Computed values

According to HSE06@PBE, 3C-SiC (F-43m, No. 216) (+1.5% uniaxial strain along [110]) has a calculated bandgap of 2.15 eV. Experimentally, unstrained SiC (β, sphalerite, F-43m) has a band gap of 2.3 eV (298 K).
At the DFT (PBEsol) level, HfPtTe4 (P2/m) shows a calculated bandgap of 0.00 eV.
At the HSE06@PBE level, rock-salt RbF (Fm-3m) shows a calculated bandgap of 7.56 eV. In the lab, it shows a band gap of 10.3 eV (rock salt, mostly low-temperature values).
At the DFT (PBE) level, β-NiAl (-2% uniaxial strain along [111]) shows a calculated bandgap of 0.00 eV. Experiment gives unstrained NiAl (CsCl structure, Pm-3m) a band gap of 0 eV (metallic, no gap).
According to DFT (PBE), ZrTiPt2Si4 (Pm, No. 6) has a calculated bandgap of 0.00 eV.
According to PBE+D3, InGa2AlP4 (Pm, No. 6) has a calculated bandgap of 1.11 eV.
At the r²SCAN+rVV10 level, VWCAs (R3m, No. 160) shows a calculated bandgap of 0.00 eV.
At the DFT (PBEsol) level, high quartz (SiO2) (-3% uniaxial strain along [1-100]) shows a calculated bandgap of 5.49 eV. As measured, unstrained SiO2 (quartz, P3121) has a band gap of 9.0 eV (approximate).
According to HSE06@PBE, a nanosheet of GaS (+1.6% uniaxial strain along a shortest lattice vector) has a calculated bandgap of 3.36 eV.
At the r²SCAN+D3(BJ) level, AlSb shows a calculated bandgap of 1.55 eV. In experiments on AlSb (F-43m), the band gap is 1.63 eV (300 K).
At the HSE06 hybrid DFT level, Sn3Ge3Si2 (P3m1, No. 156) (remark: doubtful: the k-points may have missed a band edge, or a crossing of bands) shows a calculated bandgap of 0.32 eV.
At the DFT (PBEsol) level, Co3NiSi4 (R3, No. 146) (+2% biaxial strain in the (11-20) plane, other dimensions held) shows a calculated bandgap of 0.00 eV.
According to rSCAN, Ge2Bi2Te5 (R3m, No. 160) (+2.25% biaxial strain in the (0001) plane, other dimensions held) has a calculated bandgap of 0.34 eV.
According to DFT (PBE), YInGa4N6 (Cm, No. 8) (+3.6% biaxial strain in the (010) plane) has a calculated bandgap of 1.05 eV.
According to mBJ, rhombohedral YOF (R-3m, No. 166) has a calculated bandgap of 6.65 eV. In the lab, it shows a band gap of 7.2 eV (powder).
At the PW91 level, TiPtSi (Pnma) shows a calculated bandgap of 0.00 eV.